Crystal	Symmetry	System	lab value	Functional	Remark	Result
ZnGeAs2	R3m	-	ZnGeAs2 (I-42d): formation enthalpy -73.2 kJ/mol, or -0.19 eV/atom	AM05	doubtful: it includes the strain energy of another functional's geometry	ΔHf -0.07 eV per atom
Ga3Al3AsP5	P1	+3% shear strain between [100] and [001]	-	GFN1-xTB (tight binding)	-	strain energy per atom 2.842 meV per atom; shear stress τ 1.411 GPa
Al2PSb	R3m, No. 160	-2% uniaxial strain along [0001]	-	DFT (PBE)	-	electron effective mass m* 0.16 m_0
PbGeZrTiO6	Pmm2, No. 25	-	-	DFT (PBE)	doubtful: it includes the strain energy of another functional's geometry	ΔHf -2.31 eV per atom
β-diplatinum silicide	-	-3% biaxial strain in the (0001) plane	unstrained Pt2Si (I4/mmm): volume 15.49 Å³/atom (diffraction)	DFT (PBEsol)	-	cell volume per atom 14.2 Å3/atom
WMoS4	P-3m1, No. 164	-	WMoS4 (alloy, P63/mmc): smallest direct gap 1.92 eV (80 K, reflectance)	HSE06@PBE	-	calculated minimum vertical band gap 2.196 eV
LiCuIn2Se4	I-4, No. 82	-	LiCuIn2Se4 (alloy, I-42d): band gap 1.5 eV	PBE0+D4	-	calculated electronic band gap 2.01 eV
Zr4TiN5	R-3m	+0.5% biaxial strain in the (0001) plane	-	PET-OMat-S (machine-learned potential)	-	cell volume per atom 11.7 Å3/atom